Computed values

Compound  Space group  Case  Theory  Remark  Calculated VBM–CBM gap [eV]  experimental value
PbCd5Te5S  R3  -  PBE0  -  1.42  -
zircon-type ScVO4  I41/amd  at 6 GPa  HSE06  -  4.21  ScVO4 (I41/amd) at ambient pressure: optical gap 3.49 eV (77 K, lowest band of the luminescence excitation spectrum)
LiRuF6  R-3  -  M11  -  9.79  -
TaCuAl4  P4/mmm  -  WC  -  0.00  -
Au3VSe4  P-43m  +1.5% equibiaxial strain in (110)  DSH  -  1.50  -
LiHg2AlSe4  I-4  -  HSE06  -  1.83  -
TiRh2Ge  I4/mmm  -  HSE06  -  0.00  -
LaSc2Br3At6  Cm  -  DD-RSH-CAM  -  2.38  -
Mg6GeO8  Fm-3m  -  GW (G0W0@HSE06)  -  7.51  -
TiPtS2Se2  Cm  -  LDA  doubtful: the gap is so narrow that the bands may be crossed or inverted  0.13  -
YZnGa2Al4  P4/mmm  -  HISS  -  0.00  -
orthorhombic lanthanum gallium oxide  Pnma  (001)-plane biaxial strain: +1.5%, cell clamped out of plane  HSE06  -  5.13  unstrained LaGaO3 (Pnma): band gap 4.4 eV
InGa2AsSb2  P3m1  -2.4% equibiaxial strain in (0001)  MS2  -  0.00  -
Ti6In2O  P-3m1  -  HISS  -  0.00  -
Ni2CuAl3  P-3m1  in the Pd2CuAl3 lattice  TM  -  0.00  -
InSb3STe2Se3  Cm  -  HSE06+D3(BJ)  -  0.66  -
cubic ceric oxide  -  (110)-plane biaxial strain: -4.5%, cell clamped out of plane  mTASK  -  2.80  unstrained CeO2 (fluorite, Fm-3m): band gap 3.2 eV (single crystal, UV-visible absorption)
Mo4GaC2As  P-6m2  on the lattice of V4GaC2As  PBEsol  -  0.00  -
BSiGeP  Cc  -  MS-PBEl  -  0.72  -
In5AlSb6  P3m1  -  HISS  -  0.99  -
gallium mononitride  Cmc21  -  HSE06  -  3.19  GaN (P63mc): band gap 3.45 eV (298 K, direct)
RhIn2  I4/mcm  -  r2SCAN+rVV10  -  0.00  -
Cs2H2SSe  Pm  -  DD-r2SCANH  -  5.54  -
Sn4S2Se5Te  P3m1  -  optB88-vdW  -  0.00  -